| crystal | space group | system | experimental value | theory | remark | result |
|---|---|---|---|---|---|---|
| B11 TiCu | - | - | formation enthalpy -19.2 kJ/mol (powder, high-temperature calorimetry) | PET-OMat-S (machine-learned potential) | - | formation energy -0.15 eV atom⁻¹ |
| N5 Ta1 Ti2 V1 Zr1 | Imm2 | -3% uniaxial deformation along [001] | - | DFT (LDA) | - | DOS near E<sub>F</sub> (about ±0.2 eV) 0.587 states/eV per atom; largest single-site spin moment (m<sub>max</sub>) 0.000 μ_B |
| ordered Cs<sub>0.5</sub>Li<sub>0.5</sub>AgCl<sub>3</sub> | I-4m2 | under 1.5 GPa | - | DFT-PBEsol | - | average volume per atom 24.4 Å^3/atom |
| Ag5 Ni1 Sn2 | Pmmn | (100) biaxial strain, ε = -1.6% | - | DFT-PBEsol | - | lattice constant a 4.733 Å; lattice constant b 5.654 Å; length of lattice vector c 10.11 Å; ρ<sub>calc</sub> 10.26 g/cm^3; avg. NN distance r<sub>NN</sub> 2.798 Å; smallest first-neighbour distance of silver 2.797 Å |
| Fe2CoPd | P4/mmm | -1% biaxial strain in the (001) plane | - | CHGNet 0.3.0 (machine-learned potential) | - | strain energy per atom 0.377 meV per atom; mean biaxial stress (tension positive) -0.526 GPa |
| Fe1 O6 Sr2 Tl2 | I4/mmm | - | - | DFT (r2SCAN) | - | magnetic moment 0.00 μB/atom |
| AlSc3O6 | R3 | -1.5% uniaxial strain along [0001] | - | DFT-PBE | - | lattice constant a 5.250 Å; length of lattice vector c 13.76 Å; ρ<sub>calc</sub> 3.911 g/cm^3; avg. NN distance r<sub>NN</sub> 1.987 Å; smallest first-neighbour distance of scandium 2.042 Å; maximum distance from Sc to its first-shell neighbors 2.207 Å |
| Ca1 O2 Zn1 | P-4m2 | - | - | rigid-ion Morse (force field) | doubtful: it relaxed to a cell whose proportions differ from the given one's by over 8% | average volume per atom 14.7 Å^3/atom |